{"formula": "Zr2CaTeO8", "sg": "Cmmm, No. 65", "case": "+3% isotropic strain within the (001) plane", "xc": "r²SCAN+rVV10", "volume per atom [Å3/atom]": 13.3}
{"formula": "CdMgSe2", "sg": "P-4m2, No. 115", "case": "-0.75% isotropic strain within the (100) plane", "xc": "PET-OMat-S (machine-learned potential)", "volume per atom [Å3/atom]": 28.2}
{"formula": "CuAgBa2", "sg": "P4/mmm, No. 123", "xc": "DFT (LDA)", "volume per atom [Å3/atom]": 28.9}
{"formula": "CdMgS2", "sg": "I-42d, No. 122", "xc": "DFT (r2SCAN)", "volume per atom [Å3/atom]": 24.0}
{"formula": "Au3Hf2Mg", "sg": "P4/mmm, No. 123", "case": "at 10 gigapascals", "xc": "revTPSS", "volume per atom [Å3/atom]": 17.0}
{"formula": "Hf2MoAu", "sg": "P4/mmm", "xc": "DFT (PBEsol)", "volume per atom [Å3/atom]": 18.3}
{"formula": "Li2BaCaAs2", "sg": "P-3m1", "xc": "MS1", "volume per atom [Å3/atom]": 23.8}
{"formula": "PtLa2Ba", "sg": "R3m, No. 160", "xc": "DFT (PBEsol)", "volume per atom [Å3/atom]": 38.6}
{"formula": "VWN", "sg": "P31m", "xc": "DFT (r2SCAN)", "volume per atom [Å3/atom]": 11.3}
{"formula": "SnCd4SiO8", "sg": "F-43m, No. 216", "xc": "rMS-RPBEl", "volume per atom [Å3/atom]": 13.4}
{"formula": "W3Mo", "sg": "P2/m, No. 10", "xc": "MACE-MPA-0 (machine-learned potential)", "volume per atom [Å3/atom]": 15.9}
{"formula": "In2PdNi", "sg": "P4/mmm, No. 123", "xc": "DFT (LDA)", "volume per atom [Å3/atom]": 15.6}
{"formula": "Al4CdAs4Se", "sg": "R3m, No. 160", "xc": "PET-OMat-S (machine-learned potential)", "volume per atom [Å3/atom]": 24.6}
{"formula": "CaP3", "sg": "C2/m, No. 12", "xc": "DFT (r2SCAN)", "volume per atom [Å3/atom]": 20.5}
{"formula": "AgTi3", "sg": "P4/mmm, No. 123", "xc": "DFT (PBEsol)", "volume per atom [Å3/atom]": 16.5, "lab value": "volume = 17.31 Å³/atom (diffraction)"}
{"formula": "Cs2GeP2", "sg": "Ibam, No. 72", "case": "-3.6% isotropic strain within the (100) plane", "xc": "DFT (PBEsol)", "volume per atom [Å3/atom]": 31.8}